cubic Mg$_{2}$GeO$_{4}$ (magnesium orthogermanate) [No. 227]; r²SCAN; max. Γ phonon freq. (computed cell): 770.6 cm^-1
monoclinic Au$_{2}$PbSb$_{2}$ [No. 12]; PET-OMAD-S (machine-learned potential); max. Γ phonon freq. (computed cell): 130.8 cm^-1
orthorhombic ordered Sr$_{0.75}$Ca$_{0.25}$S [No. 65]; r2SCAN+D3(BJ)-ATM; max. Γ phonon freq. (computed cell): 268.0 cm^-1
monoclinic InAl$_{2}$GaBAs$_{5}$ [No. 8]; HSE; max. Γ phonon freq. (computed cell): 604.1 cm^-1; mixing energy relative to InAl$_{2}$B$_{2}$As$_{5}$ and InAl$_{2}$Ga$_{2}$As$_{5}$ in the Imm2 structure: 18.09 meV atom⁻¹
GeO2 [I-4m2]; MACE-MPA-0+D3(BJ) (machine-learned potential); max. Γ phonon freq. (computed cell): 863.0 cm^-1
Ba2SrCa3As6 [R32]; GGA-PBEsol; max. Γ phonon freq. (computed cell): 228.2 cm^-1; mixing energy relative to BaCaAs$_{2}$ and SrCaAs$_{2}$ in the P$\bar{6}$m2 structure: 6.077 meV atom⁻¹; Hill-averaged shear modulus G$_{H}$: 25.12 GPa; VRH-averaged elastic modulus E: 63.22 GPa; Voigt-Reuss-Hill Poisson ratio ν$_{VRH}$: 0.259; aggregate compressional wave velocity V$_{P}$: 4.202 km s⁻¹
monoclinic Sr$_{4}$Sb$_{3}$AsH$_{4}$ [No. 8]; SevenNet-0+D3(BJ) (machine-learned potential) (remark: doubtful: it relaxed to a cell whose proportions differ from the given one's by over 8%); max. Γ phonon freq. (computed cell): 2188 cm^-1
layered LiCrO2 [R-3m]; r²SCAN; max. Γ phonon freq. (computed cell): 586.3 cm^-1; largest single-site spin moment (m$_{max}$): 2.587 μB; vs expt.: ordered moment 2.68 μB (for Cr, give or take 0.13)
orthorhombic AlO (aluminium monoxide) [No. 71]; r²SCAN; max. Γ phonon freq. (computed cell): 731.2 cm^-1
orthorhombic GaB$_{3}$Sb$_{4}$ [No. 25]; r²SCAN; max. Γ phonon freq. (computed cell): 589.6 cm^-1
triclinic BiSBr (bismuth sulfobromide) [No. 2]; HSE06+D3(BJ); max. Γ phonon freq. (computed cell): 300.3 cm^-1
orthorhombic La$_{6}$Tl$_{3}$In [No. 25]; PET-OMAD-S (machine-learned potential); max. Γ phonon freq. (computed cell): 131.6 cm^-1; mixing energy relative to La$_{3}$In$_{2}$ and La$_{3}$Tl$_{2}$ in the Immm structure: -0.929 meV atom⁻¹